NaAc2FeSe6 (Fm-3m)
functional: HSE06 hybrid DFT
remark: doubtful
spin polarisation near the Fermi level: 23.84 %

UCu2P2 (P-3m1)
functional: DFT (PBEsol)
spin polarisation near the Fermi level: 99.05 %
largest single-site spin moment (m_max): 1.716 μB
expt.: ordered moment 2 μB (for U)

Se3 Te1 Ti1 V1 (Cm)
functional: rev-vdW-DF2
spin polarisation near the Fermi level: 47.81 %
largest single-site spin moment (m_max): 1.087 μB

Mg7NiO8 (P4/mmm)
functional: DFT (PBEsol)
remark: doubtful: two programs disagree under PBEsol
spin polarisation near the Fermi level: -12.58 %

RuPtCuAl (F-43m)
functional: rVV10
remark: doubtful
spin polarisation near the Fermi level: -22.97 %
largest single-site spin moment (m_max): 0.532 μB

S6 Sn1 V2 (C2/m), FM state
functional: rev-vdW-DF2
spin polarisation near the Fermi level: 6.18 %
largest single-site spin moment (m_max): 0.421 μB

Nb3 S4 Se4 Ti1 (P3m1), at a pressure of 6 GPa
functional: r2SCAN+D3(BJ)
spin polarisation near the Fermi level: -30.05 %
largest single-site spin moment (m_max): 0.498 μB

Cd3 V1 (Pm-3m), uniaxial strain ∥ [110]: -1%
functional: DFT (PBEsol)
remark: not the ground state
spin polarisation near the Fermi level: 28.19 %

Co1 Ni1 Si2 V2 (P-4m2), (001) plane strained biaxially by +0.5%
functional: mBEEF
remark: doubtful
spin polarisation near the Fermi level: 90.11 %

Cr2Co3 (I4/mmm), at 10 GPa
functional: DFT (PBEsol)
remark: doubtful
spin polarisation near the Fermi level: -11.19 %
largest single-site spin moment (m_max): 0.202 μB

PbRuO3 (Pnma), at 8 GPa
functional: DFT (PBEsol)
remark: doubtful: the cell's symmetry or starting geometry may have kept it from a lower structure
spin polarisation near the Fermi level: -7.16 %
largest single-site spin moment (m_max): 0.332 μB

Fe2Pd3Pt2Ni (Pmm2)
functional: r2SCAN-L
spin polarisation near the Fermi level: -48.66 %
largest single-site spin moment (m_max): 3.051 μB

Ca3Fe2O5Br2 (I4/mmm)
functional: r2SCAN meta-GGA
spin polarisation near the Fermi level: -57.24 %
largest single-site spin moment (m_max): 3.961 μB

Ag1 B2 Br8 Ni1 (P-3m1)
functional: MGGAC
spin polarisation near the Fermi level: -95.87 %
largest single-site spin moment (m_max): 0.966 μB

CuCrO4 (copper(II) chromate) (Cmcm)
functional: HLE17
spin polarisation near the Fermi level: -91.65 %
largest single-site spin moment (m_max): 0.548 μB

Mo2 Se8 Ta1 V1 (P3m1), same cell size and shape as VMo2TaS8
functional: r2SCAN+rVV10
spin polarisation near the Fermi level: -14.26 %
largest single-site spin moment (m_max): 1.022 μB